* Bi2CdMnO6 (R3): r²SCAN+rVV10 K0 129 GPa
* Na2VBr4 (Cmmm): r²SCAN+U calculated direct band gap 2.96 eV
* Ce2Co15Ga2 (R-3m): DFT (r2SCAN) ρ 8.74 g/cm3, signed distance to the hull of all other phases (positive above) 94 meV per atom, E_coh 4.52 eV/atom, N(EF) 0.71 per eV per atom
* Ba2ScGaTe5 (Cmc21): hybrid DFT (HSE06) calculated electronic band gap 1.19 eV
* ScNiAl (P4122): DFT (r2SCAN) shear modulus μ 66 GPa, E 167 GPa
* Sr3MnN3H (P63/m), double counting: fixed, kelvin: 600: PBEsol+DMFT at 600 K with a fixed double counting, paramagnetic charge gap of the paramagnetic DMFT solution 0.0 eV, m*/m_band (DMFT) 2.0, linear specific-heat coefficient γ (DMFT, per f.u.) 49.4 mJ/(mol K²), largest PM-state long-lived site magnetic moment along one axis calculated with DMFT 1.1 μ_B, largest DMFT instantaneous local moment m_inst along the spin quantisation axis 1.96 μ_B
* indium(I) bromide (Cmcm): r²SCAN+rVV10 ρ 5.20 g/cm3, signed distance to the hull of all other phases (positive above) -19 meV per atom, E_coh 2.81 eV/atom; vs experimental value: density = 4.98 g/cm³
* CeIr5Si2 (Immm): DFT (r2SCAN) ΔEf -0.77 eV/atom
* Zn2Au2Cr3O12 (C2): DFT-PBE ΔEf -1.37 eV/atom
* Hf2NiBe3 (R-3m): DFT (r2SCAN) mean atomic volume 12.8 Å³/atom
* BaHgO2 (P63/mmc): HSEsol calculated electronic band gap 3.92 eV
* CsCu2F7 (Pmc21): DFT (r2SCAN) max. atomic moment 1.10 μ_B, saturation magnetization 0.00 T, energy advantage of parallel spin alignment over the best alternative arrangement -212 meV per magnetic atom
* Cu2MgO4 (P-1): DFT (r2SCAN) calculated electronic band gap 0.00 eV
* K2Fe5O10 (R3): the learned potential PET-OMATPES, at its own relaxed structure and not DFT's volume V after geometry optimisation with a machine-learned force field 11.58 Å³/atom, formation energy from a machine learning potential at its own optimized geometries -1.455 eV/atom, ML-potential decomposition energy (negative if stable, all structures relaxed with the same potential) 123 meV per atom
* KSbF6 (P312): hybrid DFT (HSE06) net magnetization 0.00 μ_B/atom
* Ba3Hf4O11 (Cmmm): DFT-PBE calculated direct band gap 3.66 eV
* LiAgSe (P1): hybrid DFT (HSE06) calculated direct band gap 1.46 eV
* CaAgBi (P63/mmc): r²SCAN+rVV10 calculated electronic band gap 0.00 eV
* niobium trihydride (Fm-3m): DFT (r2SCAN) ρ 6.49 g/cm3, signed distance to the hull of all other phases (positive above) 293 meV per atom, E_coh 3.26 eV/atom, N(EF) 0.26 per eV per atom
* BaHgSe2 (Pmc21): hybrid DFT (HSE06) calculated electronic band gap 1.57 eV; vs experimental value: band gap = 1.56 eV (optical diffuse reflectance spectroscopy)
* KBiP2O7 (P1): DFT (r2SCAN) ΔEf -2.23 eV/atom
* Mn3CrS4 (C2/c): DFT (r2SCAN) ΔEf -1.01 eV/atom
* MnTaN (P4/nmm): DFT (r2SCAN) ρ 11.96 g/cm3, E_coh 6.10 eV/atom, N(EF) 0.452 per eV per atom
* K2TiP2 (Ibam): HSEsol mean atomic volume 28.4 Å³/atom
* Na2NpF6 (P321): r²SCAN+rVV10 (remark: the magnetic order is undecided) max. atomic moment 2.58 μ_B, saturation magnetization 0.32 T, energy advantage of parallel spin alignment over the best alternative arrangement 0.0 meV per magnetic atom
* Mn7O8 (Fm-3m): r²SCAN+rVV10 mean atomic volume 11.0 Å³/atom
* Cs2MnVF6 (Pmma): r²SCAN+U net magnetization 0.00 μ_B/atom
* Sr3Lu4O9 (C2/m): hybrid DFT (HSE06) net magnetization 0.00 μ_B/atom
* Na4GeO3 (Cc): DFT (r2SCAN) net magnetization 0.00 μ_B/atom
* CaAlGe (P-6m2): DFT-PBE net magnetization 0.00 μ_B/atom
* YMnIn (Amm2): DFT (r2SCAN) ρ 6.09 g/cm3, E_coh 3.60 eV/atom, N(EF) 0.299 per eV per atom
* Fr3AlCl6 (C2/m): r²SCAN+rVV10 ΔEf -2.15 eV/atom